{"formula": "corundum-type Ti₂O₃", "xc": "RPBE", "elastic constant C33 [GPa]": 288, "elastic constant C44 [GPa]": 89.0, "elastic constant C66 [GPa]": 85.5}
{"formula": "triclinic NaCaB₅O₆(OH)₆·5H₂O", "sg": "P-1", "xc": "HSE06+D3", "elastic constant C33 [GPa]": 70.4, "elastic constant C44 [GPa]": 19.5, "elastic constant C66 [GPa]": 14.3}
{"formula": "half-Heusler ZrCoSb", "sg": "F-43m", "xc": "B3LYP", "elastic constant C33 [GPa]": 268, "elastic constant C44 [GPa]": 68.0, "elastic constant C66 [GPa]": 68.0}
{"formula": "K2Cd(CN)4", "sg": "Fd-3m", "xc": "r2SCAN", "elastic constant C33 [GPa]": 21.9, "elastic constant C44 [GPa]": 2.5, "elastic constant C66 [GPa]": 2.5}
{"formula": "fcc Ir", "xc": "rVV10", "elastic constant C33 [GPa]": 538, "elastic constant C44 [GPa]": 237, "elastic constant C66 [GPa]": 237, "lab value": "C44 = 270 GPa (0 K)"}
{"formula": "rhombohedral Tl₃AsSe₃", "sg": "R3m", "xc": "rVV10", "elastic constant C33 [GPa]": 33.4, "elastic constant C44 [GPa]": 6.9, "elastic constant C66 [GPa]": 6.0, "lab value": "C33 = 37.2 GPa (acoustic velocity), C44 = 8.15 GPa (acoustic velocity)"}
{"formula": "orthorhombic Ba₂YCu₄O₈", "sg": "Cmmm", "xc": "rVV10", "elastic constant C33 [GPa]": 174, "elastic constant C44 [GPa]": 12.9, "elastic constant C66 [GPa]": 50.4}
{"formula": "hcp Ho", "xc": "optB86b-vdW", "elastic constant C33 [GPa]": 91.5, "elastic constant C44 [GPa]": 27.2, "elastic constant C66 [GPa]": 27.2, "lab value": "C33 = 79.6 GPa (hexagonal, single crystal, 298 K), C44 = 25.9 GPa (hexagonal, single crystal, 298 K)"}
{"formula": "DyVO4", "sg": "I41/amd", "xc": "r2SCANh", "elastic constant C33 [GPa]": 340, "elastic constant C44 [GPa]": 51.5, "elastic constant C66 [GPa]": 18.5, "lab value": "C66 = 15 GPa (tetragonal I4_1/amd, 298 K, Brillouin scattering)"}
{"formula": "orthorhombic PbAlO(BO₃)", "sg": "Pnma", "xc": "r2SCAN+D3", "elastic constant C33 [GPa]": 161, "elastic constant C44 [GPa]": 97.1, "elastic constant C66 [GPa]": 63.3}
{"formula": "rock salt SrTe", "xc": "r2SCAN", "elastic constant C33 [GPa]": 82.6, "elastic constant C44 [GPa]": 16.4, "elastic constant C66 [GPa]": 16.4}
{"formula": "geikielite (MgTiO₃)", "xc": "r2SCANh", "elastic constant C33 [GPa]": 292, "elastic constant C44 [GPa]": 88.2, "elastic constant C66 [GPa]": 103}
{"formula": "cubic EuTiO₃", "xc": "rev-vdW-DF2", "elastic constant C33 [GPa]": 351, "elastic constant C44 [GPa]": 95.6, "elastic constant C66 [GPa]": 95.6, "lab value": "C44 = 116.3 GPa (cubic perovskite, single crystal, 288 K, resonant ultrasound spectroscopy)"}
{"formula": "orthorhombic CoP", "sg": "Pnma", "xc": "PBEsol", "elastic constant C33 [GPa]": 357, "elastic constant C44 [GPa]": 127, "elastic constant C66 [GPa]": 132}
{"formula": "Gd3Ga5O12", "sg": "Ia-3d", "xc": "PBE0", "elastic constant C33 [GPa]": 284, "elastic constant C44 [GPa]": 90.9, "elastic constant C66 [GPa]": 90.9, "lab value": "C44 = 90.42 GPa (garnet, single crystal)"}
{"formula": "NaCl-type RbBr", "xc": "HSE06", "elastic constant C33 [GPa]": 29.2, "elastic constant C44 [GPa]": 4.3, "elastic constant C66 [GPa]": 4.3, "lab value": "C44 = 3.8 GPa (295 K)"}
{"formula": "hexagonal Ti₅Si₃", "xc": "PBE+D3", "elastic constant C33 [GPa]": 294, "elastic constant C44 [GPa]": 103, "elastic constant C66 [GPa]": 93.2, "lab value": "C33 = 268 GPa (hexagonal Ti5Si3, 298 K), C44 = 93 GPa (hexagonal Ti5Si3, 298 K), C66 = 89.3 GPa (single crystal, rectangular parallelepiped resonance)"}
{"formula": "Tb3Fe5O12", "sg": "Ia-3d", "xc": "revTPSS", "elastic constant C33 [GPa]": 252, "elastic constant C44 [GPa]": 66.5, "elastic constant C66 [GPa]": 66.5}
{"formula": "euclase (BeAlSiO₄(OH))", "xc": "AM05", "elastic constant C33 [GPa]": 302, "elastic constant C44 [GPa]": 99.4, "elastic constant C66 [GPa]": 77.7}
{"formula": "cadmoselite (CdSe)", "xc": "r2SCAN+D3", "elastic constant C33 [GPa]": 83.2, "elastic constant C44 [GPa]": 12.4, "elastic constant C66 [GPa]": 13.7, "lab value": "C33 = 83.6 GPa (hexagonal), C44 = 13.17 GPa (hexagonal, single crystal, constant electric field), C66 = 14.5 GPa (wurtzite)"}
{"formula": "half-Heusler HfCoSb", "sg": "F-43m", "xc": "PBE0", "elastic constant C33 [GPa]": 313, "elastic constant C44 [GPa]": 84.7, "elastic constant C66 [GPa]": 84.7}
{"formula": "chalcopyrite ZnGeP₂", "sg": "I-42d", "xc": "vdW-DF3-opt2", "elastic constant C33 [GPa]": 122, "elastic constant C44 [GPa]": 63.9, "elastic constant C66 [GPa]": 63.3}
{"formula": "sphalerite ZnSe", "xc": "LAK", "elastic constant C33 [GPa]": 86.3, "elastic constant C44 [GPa]": 45.3, "elastic constant C66 [GPa]": 45.3, "lab value": "C44 = 39.84 GPa (cubic, single crystal, 300 K, ultrasonic)"}
{"formula": "LiSrAlF₆ (LiSAF)", "xc": "PBEsol", "elastic constant C33 [GPa]": 101, "elastic constant C44 [GPa]": 43.8, "elastic constant C66 [GPa]": 31.1}
{"formula": "orthorhombic CsSCN", "sg": "Pnma", "xc": "MS2", "elastic constant C33 [GPa]": 25.6, "elastic constant C44 [GPa]": 1.5, "elastic constant C66 [GPa]": 2.6}
{"formula": "cubic GdB₆", "sg": "Pm-3m", "xc": "vdW-DF3-opt2", "elastic constant C33 [GPa]": 471, "elastic constant C44 [GPa]": 52.5, "elastic constant C66 [GPa]": 52.5, "lab value": "C44 = 42 GPa (single crystal, 200 K, ultrasonic)"}
{"formula": "cubanite (CuFe2S3)", "sg": "Pnma", "xc": "HSEsol", "elastic constant C33 [GPa]": 109, "elastic constant C44 [GPa]": 23.8, "elastic constant C66 [GPa]": 18.6}
{"formula": "delafossite AgGaO₂", "sg": "R-3m", "xc": "HSEsol", "elastic constant C33 [GPa]": 486, "elastic constant C44 [GPa]": 14.0, "elastic constant C66 [GPa]": 86.7}
{"formula": "δ-MoN", "sg": "P6₃mc", "xc": "rVV10", "elastic constant C33 [GPa]": 673, "elastic constant C44 [GPa]": 236, "elastic constant C66 [GPa]": 161}
{"formula": "zinc blende CdTe", "xc": "LAK", "elastic constant C33 [GPa]": 47.5, "elastic constant C44 [GPa]": 17.7, "elastic constant C66 [GPa]": 17.7, "lab value": "C44 = 19.9 GPa (cubic, single crystal)"}
{"formula": "tetragonal TiBe₁₂", "xc": "RPBE", "elastic constant C33 [GPa]": 280, "elastic constant C44 [GPa]": 122, "elastic constant C66 [GPa]": 111}
{"formula": "hcp Tc", "sg": "P63/mmc", "xc": "rVV10", "elastic constant C33 [GPa]": 525, "elastic constant C44 [GPa]": 120, "elastic constant C66 [GPa]": 122}